DFT results

HgMoO4 (C2/c) was studied in r2SCAN+D4, where its compression modulus equals 78 GPa.
Ca$_{2}$Cd$_{2}$P$_{2}$Se (R$\bar{3}$m, rhombohedral) was studied in r2SCAN meta-GGA, where its calculated bandgap equals 1.76 eV.
Within r2SCAN+rVV10, Ba2HfO4 (I4/mmm) is found to have a magnetization M of 0.00 Bohr magnetons per atom.
CdCo$_{3}$N (Pm$\bar{3}$m, cubic) (compare: elements) was studied in RPBE, where its V$_{0}$ (RPBE) equals 11.67 A^3/atom, its RPBE formation energy equals 0.125 eV per atom and its largest atomic magnetic moment calculated with the RPBE functional equals 1.11 μ_B. When CdCo3N (Pm-3m) is measured, the volume is 11.34 Å³/atom (diffraction).
Ag$_{2}$CdSSe$_{3}$Sn (Cm, monoclinic) was studied in r2SCAN+rVV10, where its calculated density equals 5.58 g/cm3, its energy relative to the most stable decomposition products equals 18 meV per atom and its atomization energy per atom equals 3.18 eV per atom.
Within RPBE, HfN$_{5}$O$_{4}$TaZn$_{7}$ (010) (Cc, monoclinic) is found to have an energy of carbon adsorption with the revised Perdew–Burke–Ernzerhof (RPBE) functional of 3.77 eV.
O$_{7}$Sb$_{2}$Si$_{2}$ (P$\bar{1}$, triclinic) was studied in r2SCAN meta-GGA, where its ion-clamped dielectric constant (r²SCAN) equals 3.40.
Bi$_{4}$La$_{3}$Pd$_{3}$ (I$\bar{4}$3d, cubic) was studied in r2SCAN+rVV10, where its calculated bandgap equals 0.00 eV.
A neutral Se vacancy in Ba4Mo3Se7 (Fm-3m) (Se-rich) was studied in r2SCAN meta-GGA, where its defect formation enthalpy ΔH$_{f}$ equals 3.77 eV.
Within HSEsol, BaKNbS$_{4}$ (Pnma, orthorhombic) is found to have a formation energy from the elements of -1.59 eV per atom.
Within a learned potential, on slabs that it relaxed and DFT didn't, Ba$_{3}$Cr$_{2}$Mn$_{4}$O$_{18}$Sr$_{3}$ (P321, trigonal) is found to have a mean surface energy γ of the equilibrium morphology (slabs relaxed by ML force field, not by DFT) of 0.88 J/m², a surface area share of the dominant form in the equilibrium morphology (slabs relaxed by ML potential, not DFT) of 57 %, a Wulff shape flatness (MLIP-relaxed slabs, no DFT relaxation) of 1, an equilibrium morphology elongation (slabs optimised with an ML potential, not with DFT) of 1.64 and a Wulff particle sphericity Ψ (surface slabs relaxed by a machine-learning force field, not DFT) of 0.91.
Within r2SCAN+rVV10, ordered Mg$_{0.75}$Hg$_{0.25}$Se (110) (I$\bar{4}$2m, tetragonal) is found to have a surface energy per unit area of 0.55 J/m².
Within r2SCAN meta-GGA, Ni3Pd4 (C2/m) is found to have a formation energy from the elements of 0.03 eV per atom.
Within r2SCAN+rVV10, CdGeSr (Pnma, orthorhombic) is found to have an elastic shear modulus of 32 GPa and a Young's modulus of 80 GPa.
Within r2SCAN meta-GGA, Al$_{2}$MnSi (P4/nmm, tetragonal) is found to have a magnetization M of 0.00 Bohr magnetons per atom.
Rb2CaMgF6 (P4/mbm) was studied in r2SCAN meta-GGA, where its elastic shear modulus equals 32 GPa and its Young's modulus equals 83 GPa.
PPdRh (210) (Pnma, orthorhombic) was studied in r2SCAN meta-GGA, where its surface energy per unit area equals 1.52 J/m².
Cs2Sr2Ta3O10 (I4/mmm) was studied in r2SCAN+rVV10, where its calculated density equals 7.43 g/cm3, its energy relative to the most stable decomposition products equals 2 meV per atom, its atomization energy per atom equals 6.56 eV per atom and its density of states at the Fermi level equals 0.14 per eV per atom.
The (301) surface of ZnBe4Se5 (C2) was studied in r2SCAN+rVV10, where its surface energy per unit area equals 0.66 J/m².
Within r2SCAN meta-GGA, Pd$_{6}$Sn$_{9}$Zr$_{5}$ (P222$_{1}$, orthorhombic) is found to have a compression modulus of 106 GPa.
Within r2SCAN+rVV10, CrNbSe5 (P21/m) is found to have a calculated density of 5.92 g/cm3, an energy relative to the most stable decomposition products of -10 meV per atom, an atomization energy per atom of 4.20 eV per atom and a density of states at the Fermi level of 0.23 per eV per atom.
AlBaO$_{6}$SrTa (P4/nmm, tetragonal) was studied in r2SCAN meta-GGA, where its cell volume per atom equals 12.2 A^3/atom.
CoHfP (Pnma, orthorhombic) was studied in r2SCAN+rVV10, where its compression modulus equals 225 GPa.
InLa$_{3}$N$_{2}$ (P6$_{3}$/mmc, hexagonal) was studied in r2SCAN meta-GGA (remark: the magnetic order is undecided), where its magnetization M equals 0.10 Bohr magnetons per atom.